Calculations on rock salt LiCl with PBE0 (remark: of the electrons alone, at long wavelengths) yield an index of refraction (n) of 1.68 and a birefringence of 0.000. In the lab, LiCl (Fm-3m) shows a refractive index of 1.662 (at 589.3 nm, immersion method).

With DFT (r2SCAN), we obtain for cubic BaF2 [Fm-3m] (remark: of the electrons alone, at long wavelengths) an index of refraction (n) of 1.51 and a birefringence of 0.000. Experimentally, BaF2 (Fm-3m) has a refractive index of 1.45 (infrared window).

With RPBE, we obtain for HoFeO3 [Pnma] (remark: of the electrons alone, at long wavelengths) an index of refraction (n) of 3.16 and a birefringence of 0.166. In experiments on HoFeO3 (Pnma), the size of the birefringence is 0.042 (orthorhombic perovskite, at 633 nm).

Calculations on zinc-blende CdTe [F-43m] with DFT (PBEsol) (remark: of the electrons alone, at long wavelengths) yield an index of refraction (n) of 3.01 and a birefringence of 0.000. Experiment gives it a refractive index of 2.6 (zincblende, infrared).

Calculations on NaCl-type SrS (on the r2SCAN+rVV10 structure) with r2SCAN+rVV10 with independent particles and r2SCAN+rVV10's gap, at long wavelengths yield an index of refraction (n) of 2.14 and a birefringence of 0.000. As measured, it has a refractive index of 2.107 (B1, at 589 nm).

Calculations on geikielite (MgTiO3) [R-3] with DFT (PBEsol) (remark: of the electrons alone, at long wavelengths) yield an index of refraction (n) of 2.18 and a birefringence of 0.293. Measurements on it find a refractive index of 2.19 (geikielite (hexagonal), mean index).

With DFT (r2SCAN), we obtain for BaSi2O5 [Pnma] (on the r2SCAN+D4 structure) (remark: of the electrons alone, at long wavelengths) an index of refraction (n) of 1.63 and a birefringence of 0.0288. Experimentally, it has a refractive index of 1.617 (sanbornite (β, orthorhombic), at 589 nm, single value for biaxial crystal).

Calculations on trigonal Sr₃Ga₃TaSi₂O₁₄ [P321, No. 150] with hybrid DFT (HSE06) (remark: of the electrons alone, at long wavelengths) yield an index of refraction (n) of 1.76 and a birefringence of 0.0491.

With DFT (r2SCAN), we obtain for NaClO3 [P213] (remark: of the electrons alone, at long wavelengths) an index of refraction (n) of 1.52 and a birefringence of 0.000. In the lab, it shows a refractive index of 1.515.

Calculations on orthorhombic perovskite SmScO₃ with HSEsol (remark: of the electrons alone, at long wavelengths) yield an index of refraction (n) of 2.06 and a birefringence of 0.0512. In experiments on SmScO3 (Pnma), the refractive index is 2.07 (film, ellipsometry at 400 nm).

With DFT (r2SCAN), we obtain for wolframite-type MgMoO₄ [P2/c, No. 13] (on the r2SCAN+D4 structure) (remark: of the electrons alone, at long wavelengths) an index of refraction (n) of 2.12 and a birefringence of 0.261. In experiments on MgMoO4 (C2/m), the refractive index is 1.84 (powder, at 589 nm, greatest principal value, grain immersion in white light).

With DFT (r2SCAN), we obtain for monoclinic Ca₂Mg₅Si₈O₂₂(OH)₂ [C2/m, No. 12] (remark: of the electrons alone, at long wavelengths) an index of refraction (n) of 1.62 and a birefringence of 0.0308. In the lab, it shows a refractive index of 1.616 (tremolite, single crystal, at 589 nm, single listed index) and a size of the birefringence of 0.026 (tremolite, at 589 nm).

Calculations on perovskite YFeO₃ with RPBE (remark: of the electrons alone, at long wavelengths) yield an index of refraction (n) of 3.14 and a birefringence of 0.156. Measurements on it find a size of the birefringence of 0.034 (single crystal, n_a - n_b, light along c, wavelengths 1100-1800 nm; later compensator data somewhat smaller, polarization rotation spectrum).

Calculations on T′-Nd₂CuO₄ [I4/mmm, No. 139] with HSE06+D3 (remark: of the electrons alone, at long wavelengths) yield an index of refraction (n) of 2.18 and a birefringence of 0.266.

Calculations on cubic BN [F4̄3m, No. 216] (on the r2SCAN structure) with r2SCAN with independent particles and r2SCAN's gap, at 589 nm yield an index of refraction (n) of 2.12 and a birefringence of 0.000. Experimentally, it has a refractive index of 2.117 (cubic (zincblende), at 589 nm, 300 K). Experimentally, BN (hexagonal layered (hBN), P63/mmc) has a size of the birefringence of 0.9 (single crystal, at 250 nm, optically negative, imaging spectroscopic ellipsometry).

With DFT (r2SCAN), we obtain for cubic CdIn₂S₄ (cadmium indium sulfide) [Fd3̄m, No. 227] (on the r2SCAN+rVV10 structure) (remark: of the electrons alone, at long wavelengths) an index of refraction (n) of 2.52 and a birefringence of 0.000. As measured, it has a refractive index of 2.55.

Calculations on ZnAl2O4 spinel [Fd-3m] with HSEsol (remark: of the electrons alone, at long wavelengths) yield an index of refraction (n) of 1.77 and a birefringence of 0.000. In the lab, it shows a refractive index of 1.805 (spinel, at 589 nm, artificial).

Calculations on double perovskite Sr₂YTaO₆ with BLYP (remark: of the electrons alone, at long wavelengths) yield an index of refraction (n) of 2.06 and a birefringence of 0.0109.

Calculations on cubic NiO (nickel oxide) [Fm3̄m, No. 225] (on the r2SCAN+U structure) with r2SCAN+U with independent particles and G0W0's gap, at long wavelengths yield an index of refraction (n) of 2.29 and a birefringence of 0.00181. As measured, it has a refractive index of 2.26 (298 K, in the visible) and a size of the birefringence of 0.003 (at 590 nm, thin layer, single antiferromagnetic domain below Néel temperature, optic axis [111], approximate).

With hybrid DFT (HSE06), we obtain for orthorhombic BiMn₂O₅ (bismuth manganese oxide) [Pbam, No. 55] (on the r2SCAN+rVV10 structure) (remark: on the structure from r²SCAN+rVV10, of the electrons alone, at long wavelengths) an index of refraction (n) of 2.52 and a birefringence of 0.261.

Calculations on AlAs (aluminum arsenide) with BLYP (remark: of the electrons alone, at long wavelengths) yield an index of refraction (n) of 3.08 and a birefringence of 0.000. When it is measured, the refractive index is 2.95 (at 850 nm).

Calculations on trigonal Mn₄Nb₂O₉ (manganese niobium oxide) [P3̄c1, No. 165] with DFT (LDA) (remark: of the electrons alone, at long wavelengths) yield an index of refraction (n) of 3.61 and a birefringence of 0.185.

With r2SCAN+D3, we obtain for tetragonal CaWO₄ (calcium tungsten oxide) [I4₁/a, No. 88] (remark: of the electrons alone, at long wavelengths) an index of refraction (n) of 1.91 and a birefringence of 0.0122. When it is measured, the refractive index is 1.918 (scheelite, at 589 nm) and the size of the birefringence is 0.016 (scheelite, single crystal, at 589 nm).

Calculations on perovskite KZnF3 [Pm-3m] with revPBE (remark: of the electrons alone, at long wavelengths) yield an index of refraction (n) of 1.53 and a birefringence of 0.000. Experiment gives it a refractive index of 1.53 (at 589 nm).

Calculations on orthorhombic BiMg₂VO₆ (bismuth magnesium vanadium oxide) [Pnma, No. 62] with PBE+U (remark: of the electrons alone, at long wavelengths) yield an index of refraction (n) of 1.99 and a birefringence of 0.165.

Calculations on cubic PbF₂ with r2SCAN+D3 (remark: of the electrons alone, at long wavelengths) yield an index of refraction (n) of 1.78 and a birefringence of 0.000. When PbF2 (Fm-3m) is measured, the refractive index is 1.8155 (β, at 404.656 nm, 291.65 K).

With r2SCAN0, we obtain for LiH [Fm-3m] (remark: of the electrons alone, at long wavelengths) an index of refraction (n) of 1.92 and a birefringence of 0.000. As measured, LiH (Fm-3m) has a refractive index of 1.9847 (at 589.2 nm, 298 K, prism refraction).

Calculations on Na2W2O7 [Cmce] with r2SCAN+D3 (remark: of the electrons alone, at long wavelengths) yield an index of refraction (n) of 1.77 and a birefringence of 0.199.

With DFT (PBEsol), we obtain for α-LiIO₃ (remark: of the electrons alone, at long wavelengths) an index of refraction (n) of 2.00 and a birefringence of 0.131. As measured, it has a refractive index of 1.86 (single crystal) and a size of the birefringence of 0.1406 (α, single crystal, at 1060 nm).

Calculations on perovskite KCoF₃ (on the r2SCAN+U structure) with r2SCAN+U with independent particles and r2SCAN+U's gap, at 589 nm yield an index of refraction (n) of 1.55 and a birefringence of 0.00203. Experimentally, it has a refractive index of 1.475 (at 589 nm).

With DFT (r2SCAN), we obtain for MgO (magnesium oxide) (remark: of the electrons alone, at long wavelengths) an index of refraction (n) of 1.71. Experimentally, it has a refractive index of 1.737 (periclase, single crystal, at 589 nm, synthetic).

With DFT (r2SCAN), we obtain for orthorhombic Sr(N₃)₂ [Fddd, No. 70] (on the r2SCAN+rVV10 structure) (remark: of the electrons alone, at long wavelengths) an index of refraction (n) of 1.70 and a birefringence of 0.365.